DFT results

With DFT-PBEsol, we obtain for ordered Sc₀.₆In₀.₂Al₀.₂N (I4mm) (+3% biaxial strain in the (110) plane, other dimensions held) a calculated smallest direct gap of 0.330 eV.
Calculations on RbZn₄As₃ (P4/mmm) with hybrid DFT (HSE06) yield a calculated smallest direct gap of 0.721 eV. Experimentally, it has a band gap of 0.58 eV (polycrystal, Arrhenius fit of intrinsic resistivity above 595 K).